Computed values

* C6H12N2S4 (P-1, no. 2), under an applied pressure of 4 GPa: HSE06+D3(BJ) volume per atom 8.9 Å³/atom
* C16H22Br6F2N2Sn (P-1, no. 2): PET-MAD-S 1.6+D3(BJ) (machine-learned potential) volume per atom 12.4 Å³/atom; vs experiment: volume 12.91 Å³/atom (296 K, diffraction)
* ZrRuCoGe (F-43m, no. 216): PET-OMat-S (machine-learned potential) volume per atom 14.9 Å³/atom
* Zr4Pd4In2BiSb (I-4, no. 82), biaxially strained by +0.5% in the (001) plane: GGA-PBEsol volume per atom 21.4 Å³/atom
* Hf4TaN4 (I4/m, no. 87): r²SCAN volume per atom 12.5 Å³/atom
* FeCo2PtNi4 (Pmmm, no. 47): PET-OMat-S (machine-learned potential) volume per atom 11.6 Å³/atom
* In5Ga2NSb6 (R3m): r²SCAN volume per atom 30.5 Å³/atom
* GdGa2 (P6/mmm, no. 191): r²SCAN volume per atom 21.3 Å³/atom; vs experiment: volume 21.30 Å³/atom (diffraction)
* Mg2Be3S4Se (Imm2, no. 44): HSE volume per atom 17.9 Å³/atom
* Mo6C5 (C2/m): SevenNet-l3i5 (machine-learned potential) volume per atom 11.3 Å³/atom
* C20H8Cl4N2 (P21/c), at 1 GPa: r²SCAN+D3(BJ) volume per atom 10.9 Å³/atom; vs experiment: C20H8Cl4N2 (P21/c) at ambient pressure: volume 11.88 Å³/atom (150 K, diffraction)
* NpMn2 (Fd-3m): PET-OMat-S (machine-learned potential) volume per atom 14.4 Å³/atom
* W3Co2Al3 (P-62m, no. 189), biaxially strained by -2.4% in the (11-20) plane: HSE volume per atom 13.9 Å³/atom
* CeAsSb (P4/nmm, no. 129): TM volume per atom 24.5 Å³/atom
* Ta5WMn4 (P4/mmm, no. 123), under an applied pressure of 3 GPa: SevenNet-l3i5 (machine-learned potential) volume per atom 14.9 Å³/atom
* TiW2NiSi4 (Pm, no. 6), uniaxial [010] strain of -1.2%: GGA-PBEsol volume per atom 13.5 Å³/atom